Ga₅BN₆ in P6̄2m, #189 | r2SCAN+rVV10 | compression modulus 111 GPa
V12Ir3Rh in Fm-3 | MACE-MPA-0 (machine-learned potential) | compression modulus 215 GPa
V₂PtNi₈ in C2/m, #12 | SevenNet-l3i5 (machine-learned potential) | compression modulus 226 GPa
Sc₂In₂GaN₅ in C2/m, #12 | SevenNet-l3i5 (machine-learned potential) | compression modulus 185 GPa
Au₂In in Cmc2₁, #36 | GGA-PBEsol | compression modulus 105 GPa
YPt₂Cu in I4/mmm, #139 | GGA-PBEsol | compression modulus 160 GPa
Lu₈O₈H₅F₃ in R3m, #160 | SevenNet-l3i5 (machine-learned potential) | compression modulus 129 GPa
ScAgS2 in P3m1 | GGA-PBEsol | compression modulus 80 GPa
Ba₂ZnNAs in P2₁/m, #11 | GGA-PBEsol | compression modulus 47 GPa
Li₃MgRh₄Zn₄ in Cm, #8 | PET-MAD-S 1.6 (machine-learned potential) | compression modulus 106 GPa
In₂HfSiO₇ in Cm, #8 | SevenNet-l3i5+D3(BJ) (machine-learned potential) | compression modulus 110 GPa
Ti₅Fe₄Ga in P4/mmm, #123 | SevenNet-0 (machine-learned potential) | compression modulus 133 GPa
BeZnS₂ in Pna2₁, #33 | PET-OMAD-S (machine-learned potential) | compression modulus 84 GPa
SrPd₂Al in P6₃/mmc, #194 | PET-OMAD-S (machine-learned potential) | compression modulus 58 GPa
NiIn₂ in Fm3̄m, #225 | HSE | compression modulus 89 GPa
YClBr₂ in C2/m, #12 | r2SCAN+D3(BJ) | compression modulus 11 GPa
Ti₄NiPt in P4/mmm, #123 | r²SCAN | compression modulus 161 GPa
CdBe₃Te₄ in I4̄2m, #121 | GGA-PBEsol | compression modulus 55 GPa
TaNbNi₂ in Imma, #74 | HSE | compression modulus 220 GPa
MgHfAs₂ in R3̄m, #166 | PET-OMat-S (machine-learned potential) | compression modulus 78 GPa
NbCoC₂ in P4/mmm, #123 | r²SCAN | compression modulus 290 GPa
FeNb2O6 in C2/m | MACE-MPA-0 (machine-learned potential) | compression modulus 97 GPa
GaSe in Fm-3m | r²SCAN | compression modulus 66 GPa; vs experiment: GaSe (P-6m2): bulk modulus = 34 GPa (give or take 2, by compression)
MoNiP in Pnma, #62 | PET-OMat-S (machine-learned potential) | compression modulus 231 GPa